formula & space group & theory & remark & result & lab value \\
\hline
InGaAlAs3 & Fdd2 & GFN1-xTB (tight binding) & - & Voigt–Reuss–Hill shear modulus 20.58 GPa; VRH-averaged elastic modulus E 55.12 GPa; highest Γ-point phonon frequency of the simulation cell 370.5 cm⁻¹; total-energy difference E − E(ordered Cm) 5.569 meV/atom & - \\
CdSe & No. 225 & PET-MAD-S 1.6 (machine-learned potential) & - & Voigt–Reuss–Hill shear modulus 30.32 GPa; VRH-averaged elastic modulus E 78.45 GPa; C11 110.9 GPa; C12 39.69 GPa; C44 27.24 GPa; VRH Poisson's ratio 0.294 & CdSe (P63mc): shear modulus = 15.3 GPa, Young's modulus = 50 GPa, Poisson's ratio = 0.37 \\
SiGe5P8 & Cc & PET-OMat-S+D3(BJ) (machine-learned potential) & - & Voigt–Reuss–Hill shear modulus 26.93 GPa; VRH-averaged elastic modulus E 67.97 GPa & - \\
IrCo2 & P-3m1 & MACE-MPA-0 (machine-learned potential) & not the ground state & Voigt–Reuss–Hill shear modulus 137.0 GPa; VRH-averaged elastic modulus E 349.3 GPa; C11 492.4 GPa; C12 178.5 GPa; C13 135.7 GPa; C33 445.0 GPa & - \\
In6P5As & No. 156 & GFN1-xTB (tight binding) & - & Voigt–Reuss–Hill shear modulus 23.06 GPa; VRH-averaged elastic modulus E 61.87 GPa; C11 97.50 GPa; C12 51.33 GPa; C13 42.30 GPa; C33 120.6 GPa & - \\
Ru3Ni2 & No. 123 & SevenNet-0 (machine-learned potential) & - & Voigt–Reuss–Hill shear modulus 41.69 GPa; VRH-averaged elastic modulus E 118.5 GPa; C11 332.1 GPa; C12 219.0 GPa; C13 215.8 GPa; C33 297.9 GPa & - \\
ZnGeN2 & R3m & RPBE & - & Voigt–Reuss–Hill shear modulus 66.09 GPa; VRH-averaged elastic modulus E 168.9 GPa; C11 231.3 GPa; C12 97.91 GPa; C13 59.26 GPa; C33 246.3 GPa & - \\
TaW3C2N2 & No. 25 & MACE-MPA-0 (machine-learned potential) & - & Voigt–Reuss–Hill shear modulus 132.6 GPa; VRH-averaged elastic modulus E 351.4 GPa & - \\
GaAlSb2 & No. 115 & DFT-PBE & - & Voigt–Reuss–Hill shear modulus 29.04 GPa; VRH-averaged elastic modulus E 72.31 GPa; C11 91.05 GPa; C12 17.42 GPa; C13 33.43 GPa & - \\
Ca3ZnS4 & No. 221 & DFT-PBEsol & - & Voigt–Reuss–Hill shear modulus 39.92 GPa; VRH-averaged elastic modulus E 99.49 GPa; C11 140.0 GPa; C12 27.98 GPa; C44 31.73 GPa; VRH Poisson's ratio 0.246 & - \\
MnFeCo2 & No. 123 & MACE-MPA-0 (machine-learned potential) & - & Voigt–Reuss–Hill shear modulus 93.81 GPa; VRH-averaged elastic modulus E 242.2 GPa; VRH Poisson's ratio 0.291; longitudinal sound velocity vl (polycrystalline) 6.272 km s⁻¹; speed of sound (shear waves, polycrystal) 3.404 km s⁻¹; θD^el 497.8 K & - \\
InGa2As2Sb & No. 156 & MACE-MPA-0 (machine-learned potential) & - & Voigt–Reuss–Hill shear modulus 20.01 GPa; VRH-averaged elastic modulus E 52.39 GPa; C11 73.10 GPa; C12 29.77 GPa; C13 28.67 GPa; C33 93.10 GPa & - \\
Y4N3F3 & No. 5 & PET-MAD-S 1.6 (machine-learned potential) & - & Voigt–Reuss–Hill shear modulus 34.23 GPa; VRH-averaged elastic modulus E 92.41 GPa & - \\
ScGa2Al3N6 & No. 8 & PET-OMat-S (machine-learned potential) & - & Voigt–Reuss–Hill shear modulus 89.92 GPa; VRH-averaged elastic modulus E 229.4 GPa & - \\
CuCo5Te8 & No. 216 & PET-OMat-S (machine-learned potential) & - & Voigt–Reuss–Hill shear modulus 28.87 GPa; VRH-averaged elastic modulus E 76.50 GPa; C11 120.0 GPa; C12 49.35 GPa; C44 25.21 GPa; VRH Poisson's ratio 0.325 & - \\
β-InSe & No. 194 & PBE+D3(BJ) & - & Voigt–Reuss–Hill shear modulus 13.81 GPa; VRH-averaged elastic modulus E 35.29 GPa; C11 61.84 GPa; C12 20.68 GPa; C13 11.86 GPa & - \\
Ba3HfZr2O9 & No. 123 & MACE-MPA-0 (machine-learned potential) & - & Voigt–Reuss–Hill shear modulus 89.05 GPa; VRH-averaged elastic modulus E 223.7 GPa; C11 290.8 GPa; C12 84.09 GPa; C13 83.59 GPa; C33 290.2 GPa & - \\
zinc-blende GaSb & F-43m & rev-vdW-DF2 & - & Voigt–Reuss–Hill shear modulus 27.75 GPa; VRH-averaged elastic modulus E 68.47 GPa; C11 69.51 GPa; C12 29.51 GPa; C44 34.56 GPa; VRH Poisson's ratio 0.234 & shear modulus = 34.2 GPa (isotropic average of measured elastic constants), Young's modulus = 76 GPa (cubic, 298 K), C11 = 88.34 GPa (single crystal, 300 K), C12 = 40.23 GPa (cubic), C44 = 43.3 GPa (cubic, 298 K), Poisson's ratio = 0.31 (zincblende) \\
V2FeAu & No. 123 & PET-OMat-S (machine-learned potential) & - & Voigt–Reuss–Hill shear modulus 31.85 GPa; VRH-averaged elastic modulus E 89.67 GPa; C11 176.7 GPa; C12 173.8 GPa; C13 138.4 GPa; C33 205.5 GPa & - \\
MgAl4SnN6 & Cm & PET-OMAD-S (machine-learned potential) & - & Voigt–Reuss–Hill shear modulus 92.57 GPa; VRH-averaged elastic modulus E 234.7 GPa; VRH Poisson's ratio 0.268; longitudinal sound velocity vl (polycrystalline) 8.511 km s⁻¹; speed of sound (shear waves, polycrystal) 4.794 km s⁻¹; θD^el 703.3 K & - \\
ZrS2 & No. 164 & PBE+D3(BJ) & - & Voigt–Reuss–Hill shear modulus 27.74 GPa; VRH-averaged elastic modulus E 67.36 GPa; C11 136.9 GPa; C12 26.48 GPa; C13 8.84 GPa & - \\
Y6ScInN8 & No. 12 & PET-OMat-S (machine-learned potential) & - & Voigt–Reuss–Hill shear modulus 105.9 GPa; VRH-averaged elastic modulus E 259.3 GPa; VRH Poisson's ratio 0.224; longitudinal sound velocity vl (polycrystalline) 7.093 km s⁻¹; speed of sound (shear waves, polycrystal) 4.229 km s⁻¹; θD^el 576.7 K & - \\
Ti3VO8 & Cm & MACE-MPA-0+D3(BJ) (machine-learned potential) & - & Voigt–Reuss–Hill shear modulus 54.47 GPa; VRH-averaged elastic modulus E 147.0 GPa; VRH Poisson's ratio 0.350; longitudinal sound velocity vl (polycrystalline) 7.967 km s⁻¹; speed of sound (shear waves, polycrystal) 3.832 km s⁻¹; θD^el 559.7 K & - \\
NbTiN2 & P3m1 & PET-OMat-S (machine-learned potential) & - & Voigt–Reuss–Hill shear modulus 37.06 GPa; VRH-averaged elastic modulus E 105.0 GPa; C11 235.9 GPa; C12 175.3 GPa; C13 191.9 GPa; C33 330.2 GPa & - \\